- MoTe2, sheet: PBEsol+SOC calculated electronic band gap 1.1 eV
- rhombohedral Au4BeO6 in R-3m, no. 166, lattice fixed to that of BeCu4O6: rSCAN calculated electronic band gap 0.0 eV
- rhombohedral GaScN2 in R-3m, no. 166, ε_[0001] = +0.75%, uniaxial: PBEsol calculated electronic band gap 1.4 eV
- spinel Y2CdS4 in Fd-3m, -0.5% biaxial strain in the (001) plane: PBEsol calculated electronic band gap 1.0 eV
- orthorhombic Pd2Pt2GeSi in Pmmm, no. 47: LDA calculated electronic band gap 0.0 eV
- trigonal NbSSe in P-3m1, no. 164: LAK calculated electronic band gap 0.0 eV
- WNb3S4Se4, free-standing 2D crystal: r2SCAN calculated electronic band gap 0.0 eV
- tetragonal ZrHfGe2O8 in I-4, no. 82, -0.8% (001) biaxial strain: revTPSS calculated electronic band gap 4.1 eV
- orthorhombic AgNbO3 (silver niobium oxide) in Cmcm, no. 63: HSE06@PBE calculated electronic band gap 2.9 eV; vs expt.: AgNbO3 (perovskite): band gap 2.8 eV
- cubic inverse perovskite Ca3SiO: HSE06 calculated electronic band gap 0.5 eV; vs expt.: Ca3SiO (Pnma): band gap 0.87 eV (powder, diffuse reflectance)
- A-lanthana, +2.25% [1-100]/[11-20] shear strain: GW (G0W0@PBE) calculated electronic band gap 5.4 eV; vs expt.: unstrained La2O3 (P-3m1): band gap 5.4 eV (single crystal, optical absorption edge)
- BN in Fm-3m: GW (G0W0@PBE) calculated electronic band gap 1.6 eV; vs expt.: BN (h-BN, P63/mmc): band gap 6.1 eV
- rutile nickel(II) fluoride, +1.6% (001) biaxial strain: PBEsol calculated electronic band gap 1.1 eV; vs expt.: unstrained NiF2 (P42/mnm): band gap 9.0 eV
- ScB3N4 in Pmm2: rev-vdW-DF2 calculated electronic band gap 0.0 eV
- monoclinic Ga3ScO6 in Cm, no. 8: PBE calculated electronic band gap 2.8 eV
- tetragonal Be2Li2CTe in P4mm, no. 99: PBEsol+D3 calculated electronic band gap 0.0 eV
- Ba2TiSnO6 in P4/mmm, +3% uniaxial strain along [001], other dimensions held: rev-vdW-DF2 calculated electronic band gap 1.9 eV
- orthorhombic Sb2WO6 in Aea2, no. 41: LDA calculated electronic band gap 1.1 eV; vs expt.: Sb2WO6 (P-1): band gap 2.42 eV (nanostructure, UV-vis absorption edge of a suspension)
- CuNi7C2 in P4/mmm: LDA calculated electronic band gap 0.0 eV
- cubic RuZrBa2O6 in Fm-3m, no. 225, lattice fixed to that of Ba2TiRuO6: r2SCAN calculated electronic band gap 0.0 eV
- hexagonal AlB3N4 in P-6m2, no. 187: r²SCAN+D4 calculated electronic band gap 3.0 eV
- Cu2InAlO4 in P-6m2, at 6 GPa: revPBE+D3(BJ) calculated electronic band gap 0.6 eV
- ScInO3 in R32: HSE06 calculated electronic band gap 4.3 eV
- CdI2-type magnesium dichloride, +0.5% (0001) biaxial strain: HSE06@PBE calculated electronic band gap 6.9 eV; vs expt.: unstrained MgCl2 (R-3m): band gap 7.5 eV (estimated from Cl K X-ray emission and absorption spectra)